Calculated properties

PBEsol predicts that monoclinic BaPO3 (C2/m) (remark: doubtful: it relaxed to a cell whose proportions differ from the given one's by over 8%) has a volume per atom of 12.9 A^3/atom.

PBEsol gives tetragonal Na3PO4 (I-42m) a volume per atom of 13.6 A^3/atom.

HSE06 predicts that cubic Ta2WRu (Fm-3m) has a volume per atom of 16.2 A^3/atom.

Stillinger-Weber (force field) gives CdZn4Se4Te (R3m) a volume per atom of 24.8 A^3/atom.

LDA gives rhombohedral SnTe (R3m) a volume per atom of 30.1 A^3/atom. In experiments on SnTe (Fm-3m), the volume is 31.45 Å³/atom (diffraction).

HISS gives rhombohedral TaNbCuAl3 (R3m) (uniaxially strained by -1% along [1-100]) a volume per atom of 14.8 A^3/atom.

PBEsol predicts that rhombohedral Lu2AsBi (R-3m) has a volume per atom of 25.2 A^3/atom.

GFN1-xTB (tight binding) gives tetragonal GaP (I4/m) (at 1 GPa) a volume per atom of 21.4 A^3/atom. Measurements on GaP (F-43m) at ambient pressure find a volume of 20.24 Å³/atom (diffraction).